* trigonal GaInN₂ (P3m1, #156), +0.75% biaxial strain in the (0001) plane: DFT-LDA lowest optical phonon at the zone centre (negative if imaginary) 109.1 cm⁻¹
* monoclinic ZnCa₂Ge₃H₂ (Pm, #6): PET-OMat-S (machine-learned potential) lowest optical phonon at the zone centre (negative if imaginary) 73.51 cm⁻¹
* wurtzite MgTe, +4.5% biaxial strain in the (10-10) plane, other dimensions held: GGA-PBEsol lowest optical phonon at the zone centre (negative if imaginary) 42.47 cm⁻¹, mean electronic relative permittivity 5.591
* trigonal CuAl₂ (P3̄m1, #164), -2% biaxial strain in the (0001) plane: DFT-LDA lowest optical phonon at the zone centre (negative if imaginary) 158.6 cm⁻¹
* trigonal AlGaN₂ (P3m1, #156), +2.25% biaxial strain in the (0001) plane, other dimensions held: GGA-PBE lowest optical phonon at the zone centre (negative if imaginary) 185.6 cm⁻¹, mean electronic relative permittivity 5.332, long-wavelength refractive index (mean over directions) 2.309, birefringence (extraordinary less ordinary index) 0.019; vs lab value: Al0.5Ga0.5N (alloy, P63mc): electronic permittivity 4.4 (film, in the basal plane, infrared ellipsometry)
* purple gold (Al₂Au): PET-OMat-S (machine-learned potential) lowest optical phonon at the zone centre (negative if imaginary) 203.3 cm⁻¹
* CdTa2O6 (P42/mnm): SevenNet-l3i5 (machine-learned potential) lowest optical phonon at the zone centre (negative if imaginary) 39.43 cm⁻¹
* NbTaB2 (P4/mmm): PET-MAD-S 1.6 (machine-learned potential) lowest optical phonon at the zone centre (negative if imaginary) 169.3 cm⁻¹